Computed values

In the lab, Al (Fm-3m) shows a C44 of 28.3 GPa (at room temperature, on a single crystal). Calculations on fcc aluminum with revTPSS yield a C<sub>33</sub> of 128 GPa, a C<sub>44</sub> of 41.0 GPa and a C<sub>66</sub> of 41.0 GPa.
Calculations on V<sub>2</sub>GeC MAX phase with LAK yield a C<sub>33</sub> of 305 GPa, a C<sub>44</sub> of 166 GPa and a C<sub>66</sub> of 90.2 GPa.
When RbCl (Fm-3m) is measured, the C44 is 4.7 GPa (cubic, 298 K). Calculations on rock-salt RbCl [Fm-3m] with GGA-PBEsol yield a C<sub>33</sub> of 38.8 GPa, a C<sub>44</sub> of 5.1 GPa and a C<sub>66</sub> of 5.1 GPa.
Calculations on NbFeSb [F-43m] with GGA-PBE yield a C<sub>33</sub> of 312 GPa, a C<sub>44</sub> of 65.8 GPa and a C<sub>66</sub> of 65.8 GPa.
Experiment gives Ru (P63/mmc) a C33 of 640.5 GPa, a C44 of 181 GPa (hexagonal, single crystal, 298 K) and a C66 of 191.3 GPa (hcp, single crystal, 173 K). Calculations on hcp Ru [P63/mmc] with vdW-DF3-opt2 yield a C<sub>33</sub> of 673 GPa, a C<sub>44</sub> of 195 GPa and a C<sub>66</sub> of 202 GPa.
In experiments on AgCl (Fm-3m), the C44 is 6.2 GPa (295 K). With GGA-PBEsol, we obtain for rock-salt silver(I) chloride a C<sub>33</sub> of 77.2 GPa, a C<sub>44</sub> of 4.7 GPa and a C<sub>66</sub> of 4.7 GPa.
Measurements on PtSb2 (Pa-3) find a C44 of 59 GPa (pyrite, single crystal, 298 K, ultrasonic pulse-echo). With HSE, we obtain for geversite (platinum diantimonide) a C<sub>33</sub> of 259 GPa, a C<sub>44</sub> of 60.8 GPa and a C<sub>66</sub> of 60.8 GPa.
With revTPSS, we obtain for rock-salt MgS [Fm-3m] a C<sub>33</sub> of 150 GPa, a C<sub>44</sub> of 55.2 GPa and a C<sub>66</sub> of 55.2 GPa.
Calculations on srebrodolskite (dicalcium ferrite) with r2SCANh yield a C<sub>33</sub> of 235 GPa, a C<sub>44</sub> of 71.5 GPa and a C<sub>66</sub> of 67.9 GPa.
Measurements on BaTiO3 (Pm-3m) find a C44 of 108 GPa (cubic, single crystal, paraelectric phase). Calculations on cubic BaTiO3 [Pm-3m] with r2SCAN+rVV10 yield a C<sub>33</sub> of 327 GPa, a C<sub>44</sub> of 135 GPa and a C<sub>66</sub> of 135 GPa.
Measurements on MgY (Pm-3m) find a C44 of 39 GPa. Calculations on CsCl-type MgY with r2SCAN0 yield a C<sub>33</sub> of 61.8 GPa, a C<sub>44</sub> of 49.2 GPa and a C<sub>66</sub> of 49.2 GPa.
In experiments on LiI (Fm-3m), the C44 is 14.07 GPa (NaCl type, single crystal, 295 K). With RPBE, we obtain for LiI [Fm-3m] a C<sub>33</sub> of 25.3 GPa, a C<sub>44</sub> of 13.3 GPa and a C<sub>66</sub> of 13.3 GPa.